Bulk modulus: theory against experiment

alpha-LiAlSi2O6. Calculations give 147 GPa with r2SCAN, 149 GPa with LDA, 153 GPa with HSE06+D3, 140 GPa with optB88-vdW, 139 GPa with PBE+D3, 130 GPa with PBE, 144 GPa with HSE06 and 144 GPa with PBE0. In the lab it is 145 GPa (resonant ultrasound spectroscopy), 144 GPa (spodumene HT-C2/c), 123.5 GPa (spodumene, single crystal, 298 K, adiabatic) and 117 GPa (spodumene, Reuss average from single-crystal elastic constants).

cubic As4O6. Calculations give 14.3 GPa with rev-vdW-DF2, 21.54 GPa with LDA, 9 GPa with r2SCAN, 11.25 GPa with SevenNet-l3i5+D3(BJ) (machine-learned potential), 14.38 GPa with r²SCAN+D3(BJ) and 15 GPa with r²SCAN+rVV10. Experiment gives 10.78 GPa (high-pressure XRD) and 7 GPa (synchrotron powder XRD equation of state).

orthorhombic CaZrO3 (Pnma). Calculations give 167 GPa with r²SCAN+D3, 163 GPa with r2SCAN, 164 GPa with HSE06, 164 GPa with PBE0, 173 GPa with LDA, 147 GPa with PET-OMAD, Reuss's bound at 300 K, on a structure that the potential relaxed and DFT didn't, 158 GPa with B3LYP and 144 GPa with BLYP. In the lab it is 154 GPa (GdFeO3-type perovskite, isothermal, from high-pressure compression).

rutile SnO2 (P42/mnm). Calculations give 207.2 GPa with LDA, 171.3 GPa with PBE, 207.4 GPa with r2SCAN, 210 GPa with HSE06, 190.6 GPa with PBEsol, 161 GPa with revPBE, 201.5 GPa with PET-MAD-S 1.6 (machine-learned potential) and 212 GPa with PBE0. In the lab it is 205 GPa and 218 GPa (cassiterite, isothermal).

type-I clathrate Ba4Si23. Calculations give 81.2 GPa with r2SCAN. In the lab it is 93 GPa (type-I clathrate, Murnaghan fit of P-V data) and 67 GPa (Type I clathrate, finite strain F-f fit, ethanol-methanol pressure medium, high-pressure neutron diffraction).

wurtzite ZnO (P63mc). Calculations give 145 GPa with HSE06, 161.9 GPa with LDA, 129.2 GPa with PBE, 150 GPa with r2SCAN, 154 GPa with r²SCAN+rVV10, 140 GPa with revTPSS, 133 GPa with revPBE+D3 and 137 GPa with B3LYP. In the lab it is 142.4 GPa (wurtzite), 142.6 GPa (wurtzite, x-ray diffraction under pressure), 139.4 GPa (adiabatic) and 143.5 GPa (hexagonal, single crystal, 293 K, Reuss value from single-crystal elastic constants).

NiH (Fm-3m). Calculations give 190.9 GPa with MACE-MPA-0 (machine-learned potential), 208.2 GPa with PET-OMat-S (machine-learned potential), 218 GPa with r2SCAN, 197.6 GPa with PBE, 219.4 GPa with AM05, 224 GPa with PBEsol and 240.3 GPa with PET-OMAD-S (machine-learned potential). Measurements give 191 GPa (gamma2, fcc metal lattice with octahedral H (rocksalt), powder, 300 K, x-ray diffraction equation of state).

GdMnO3 (Pnma). Calculations give 164 GPa with r2SCAN, 165 GPa with r²SCAN+U and 172 GPa with r²SCAN+U+rVV10. In the lab it is 190 GPa (orthorhombic, 298 K, Birch-Murnaghan fit, K0' free, high-pressure synchrotron XRD).